{"compound": "C4H5IN2O", "space_group": "P-1", "method": "rVV10", "volume [Å^3/atom]": 11.7, "experiment": "volume 12.42 Å³/atom (296 K, diffraction)"}
{"compound": "cubic Ca2ZrTaO6", "space_group": "Fm-3m", "method": "HSEsol+SOC", "density of states within about 0.2 eV of the Fermi energy [states/eV per atom]": 0.171}
{"compound": "triclinic BiSb3P4Se4", "space_group": "P1", "system": "fixed BiSb3P4S4 cell", "method": "rVV10", "isotropic shear modulus μ (Hill approximation) [GPa]": 14.09, "VRH-averaged elastic modulus E [GPa]": 36.26, "Poisson's ratio ν_H in the Hill approximation": 0.287}
{"compound": "MgCN2", "space_group": "R-3m", "system": "-3% uniaxial strain along [0001]", "method": "PBEsol", "volume [Å^3/atom]": 10.8}
{"compound": "3R-TaS2", "system": "uniaxially strained by -0.5% along [1-100]", "method": "rev-vdW-DF2", "volume [Å^3/atom]": 19.2, "experiment": "unstrained TaS2 (Fmm2): volume 35.06 Å³/atom (diffraction)"}
{"compound": "tetragonal Ir3NiSi2", "space_group": "I-42d", "method": "PBEsol", "volume [Å^3/atom]": 14.1}
{"compound": "trigonal Ta3Pt3Cu4", "space_group": "P3m1", "method": "MACE-MPA-0 (machine-learned potential)", "remark": "without LO-TO splitting", "highest-frequency Γ mode without LO–TO splitting [cm^-1]": 199}
{"compound": "monoclinic Mg6O5Se", "space_group": "C2/m", "method": "r2SCAN", "remark": "doubtful", "hole eff. mass (directional harmonic avg.) [m0]": 0.775}
{"compound": "orthorhombic Fe5Pt4Ni", "space_group": "Pmmm", "system": "(001) plane strained biaxially by +3.6%", "method": "HSE06", "density of states within about 0.2 eV of the Fermi energy [states/eV per atom]": 0.395, "spin polarization P close to the Fermi level [%]": -49.49, "highest spin moment of any atom [μ_B]": 3.522}
{"compound": "orthorhombic Sc2CrAuC", "space_group": "Cmmm", "system": "magnetic ordering: 120° spiral", "method": "PBEsol", "magnetic moment [μB/atom]": 0.00}
{"compound": "orthorhombic Nb6MoRh", "space_group": "Pmmm", "method": "MACE-MPA-0 (machine-learned potential)", "formation energy from the elements [eV/atom]": -0.18}
{"compound": "hcp Co", "space_group": "P63/mmc", "system": "-2.4% uniaxial strain along [1-100]", "method": "PBEsol", "density of states within about 0.2 eV of the Fermi energy [states/eV per atom]": 0.860, "spin polarization P close to the Fermi level [%]": -62.41, "highest spin moment of any atom [μ_B]": 1.553, "E_strained − E_unstrained [meV atom⁻¹]": 6.384, "axial stress under uniaxial loading (tensile positive) [GPa]": -7.946, "experiment": "unstrained Co (P63/mmc): ordered moment 1.72 μB (for Co, 0 K, neutron diffraction)"}
{"compound": "orthorhombic MgRuGa", "space_group": "Cmcm", "method": "optB88-vdW", "remark": "doubtful: it includes the strain energy of another functional's geometry", "formation energy from the elements [eV/atom]": -0.24}
{"compound": "MgZn8", "space_group": "I4/mmm", "method": "PET-OMAD-S (machine-learned potential)", "remark": "without LO-TO splitting", "highest-frequency Γ mode without LO–TO splitting [cm^-1]": 256}
{"compound": "trigonal V2Sn3Se10", "space_group": "P-3m1", "system": "at 4 GPa", "method": "r2SCAN+D3(BJ)", "density of states within about 0.4 eV of the Fermi energy [states/eV per atom]": 0.372, "spin polarization P close to the Fermi level [%]": 72.89, "highest spin moment of any atom [μ_B]": 1.567}
{"compound": "monoclinic Ca2ScMoO6", "space_group": "C2/m", "method": "MS-PBEl", "remark": "doubtful", "magnetic moment [μB/atom]": 0.10}
{"compound": "monoclinic W5Mo7", "space_group": "P2/m", "system": "(001) plane strained biaxially by +2%", "method": "PBEsol", "remark": "doubtful: two programs disagree under PBEsol", "extinction coefficient k at 589 nm": 3.777, "extinction coefficient k at 193 nm": 3.236}
{"compound": "CdI2-type HfSe2", "system": "under uniaxial strain of +4.5% in the [1-100] direction, other dimensions fixed", "method": "HSE06+D3", "calculated bandgap [eV]": 1.26, "experiment": "unstrained HfSe2 (1T octahedral layered, P-3m1): band gap 1.13 eV"}
{"compound": "monoclinic Bi2WO6", "space_group": "C2/m", "method": "M06", "calculated bandgap [eV]": 3.70}
{"compound": "BaCuZn2", "space_group": "R-3m", "method": "PBEsol", "density of states within about 0.2 eV of the Fermi energy [states/eV per atom]": 0.670, "⟨v_F⟩ [10⁵ m/s]": 5.078, "energy per atom referenced to the Cmcm structure [meV atom⁻¹]": 15.72}
{"compound": "monoclinic Mg2Zn4Se5Te", "space_group": "Cm", "method": "HSE06", "lattice parameter a [Å]": 21.52, "unit-cell edge length b [Å]": 4.145, "c lattice constant [Å]": 7.167, "mass density [g/cm3]": 4.584, "average nearest-neighbor distance [Å]": 2.506, "lattice parameter β (conventional cell) [degrees]": 109.3}
{"compound": "Sr2YScAg4Zn4", "space_group": "C2/m", "method": "r2SCAN+rVV10+SOC", "density of states within about 0.4 eV of the Fermi energy [states/eV per atom]": 0.710}
{"compound": "monoclinic AuCl3", "space_group": "P2_1/c", "system": "(001) plane strained biaxially by +2.25%", "method": "r2SCAN+rVV10", "calculated lowest direct bandgap [eV]": 1.497}
{"compound": "triclinic IBr3", "space_group": "P-1", "method": "HSE06+D3", "average electron effective mass [m0]": 0.48}